First-principles data

Q: What does GGA-PBE give for S substituting for P (S(P)) in GaAlNP [Pmm2, no. 25] (1 in 8)?
A: The unit-cell edge length a is 3.491 Å, the lattice parameter b is 3.580 Å, the c-axis length is 4.961 Å, the average of the 4 shortest interatomic distances from the doping site is 2.367 Å and the change in average atomic volume is -0.068 %.

Task: estimate the MACE-MPA-0 (machine-learned potential) result for a neutral Ge vacancy (site 2 of 3) in SnGe3Si8 [P3m1] (36-atom cell, from the pure elements).
Answer: defect formation energy 2.72 eV

Q: What does AM05 give for the (001) surface plane of K2NiF4-type Sr2MnO4 (18.8 Å film) (remark: not the ground state; doubtful: it includes the strain energy of another functional's geometry)?
A: The surface energy per unit area is 0.61 J/m².

Q: What does HSE06@PBE give for wurtzite AlP [P63mc]?
A: The theoretical largest gap near E_F is 2.802 eV and the theoretical occupied-unoccupied gap is 2.802 eV.
In the lab, AlP (F-43m) shows a band gap of 2.45 eV (300 K).

Q: What does GGA-PBEsol give for Hg substituting for In (Hg(In)) (site 4 of 5) in In5AlN6 [Cm, no. 8] (1 in 15)?
A: The ΔE_sub is 3.25 eV.

Task: estimate the r²SCAN+rVV10 result for the (11-20) surface plane of SnGeSeTe [R3m, no. 160] (8.4 Å film) (remark: doubtful: it includes the strain energy of another functional's geometry).
Answer: surface energy per unit area 0.39 J/m²

Q: What does DFT-LDA give for the (110) surface plane of tin [Fm-3m, no. 225] (8.4 Å film)?
A: The vacuum work function is 4.30 eV.
Experimentally, Sn (I41/amd) has a work function of 4.4 eV (clean surface in vacuum).

Q: What does GGA-PBEsol give for a neutral vacancy on the In sublattice (V(In)) in CuAu-type InGaAs2 (32-atom cell) (remark: doubtful: the moment doesn't fit the electron count, so bands are partly filled on this k-mesh)?
A: The theoretical occupied-unoccupied gap is 0.000 eV.

Task: estimate the HSE06@PBE result for the (001) surface plane of orthorhombic perovskite magnesium metagermanate (7.4 Å film).
Answer: theoretical E_g 3.46 eV
Measurements on bulk MgGeO3 (Pbca) find an optical gap of 5.68 eV (polycrystal, 295 K, diffuse reflectance).

Task: estimate the PET-OMAD-S (machine-learned potential) result for the (11-20) surface plane of SrCuSb [P6_3/mmc, no. 194] (4.5 Å film).
Answer: surface energy per unit area 0.80 J/m²

Q: What does SevenNet-0 (machine-learned potential) give for YIn2AlO6 [R3]?
A: The elastic-constant Debye temperature T_D is 475.3 K.

Q: What does GGA-PBEsol give for La2NbCrGe6 [P-3m1]?
A: The formation enthalpy is -0.58 eV/atom.

Task: estimate the GGA-PBEsol result for Nb8C7N [P-3m1, no. 164].
Answer: near-Fermi-level density of states (DOS, window half-width ≈ 0.4 eV) 0.461 states/eV per atom

Task: estimate the GGA-PBE result for a thin (110)-oriented layer of WGeSi (about 14 Å thick, with Ti for the outermost Ge).
Answer: vacuum work function 4.49 eV

Task: estimate the GGA-PBE result for the (110) surface of NiCuAl2 [P4/mmm] (4.1 Å film).
Answer: near-Fermi-level density of states (DOS, window half-width ≈ 0.2 eV) 0.367 states/eV per atom

Task: estimate the r²SCAN result for the (100) surface plane of Pd2GeSi [Pmn2_1, no. 31] (5.2 Å film) (remark: doubtful: it includes the strain energy of another functional's geometry).
Answer: surface energy per unit area 1.26 J/m²

Q: What does r²SCAN give for Sb substituting for Mo (Sb(Mo)) in WMoS4 [P-6m2, no. 187] (under +2.25% of biaxial strain in the (0001) plane, 25% Sb) (remark: doubtful)?
A: The total spin moment m_s of the cell is 0.917 μB.

Q: What does PET-OMat-S (machine-learned potential) give for the (100) surface plane of NbMoAs2 [Imm2, no. 44] (6.7 Å film)?
A: The surface energy per unit area is 1.66 J/m².

Q: What does GGA-PBEsol give for the (010) surface plane of ZrWSi [Ima2, no. 46] (12.5 Å film)?
A: The surface energy per unit area is 2.93 J/m².

Task: estimate the DFT-LDA result for tin(IV) nitride [P31c, no. 159].
Answer: theoretical largest gap near E_F 0.436 eV and theoretical occupied-unoccupied gap 0.436 eV
Measurements on Sn3N4 (Fd-3m) find a band gap of 1.6 eV (powder, soft X-ray absorption and emission spectroscopy).

Task: estimate the GGA-PBEsol result for the (100) surface plane of V3B4 [Immm, no. 71] (4.4 Å film).
Answer: average nearest-neighbor distance 1.928 Å, slab thickness between the outermost nuclei 2.957 Å and minimum interatomic distance 1.708 Å

Task: estimate the DFT-LDA result for a 2D slab of GST124 [R3m, no. 160] (1 layer).
Answer: formation enthalpy -0.05 eV/atom

Q: What does GGA-PBEsol give for NaYS2 [R-3m]?
A: The theoretical largest gap near E_F is 2.143 eV and the theoretical occupied-unoccupied gap is 2.143 eV.
Measurements on NaYS2 (R-3m) find a band gap of 4.01 eV (doped, band edge in photoluminescence excitation).

Q: What does PBE+D3(BJ) give for a 2D slab of WMoSe4 [Pmma, no. 51] (4 layers)?
A: The EA is 4.00 eV.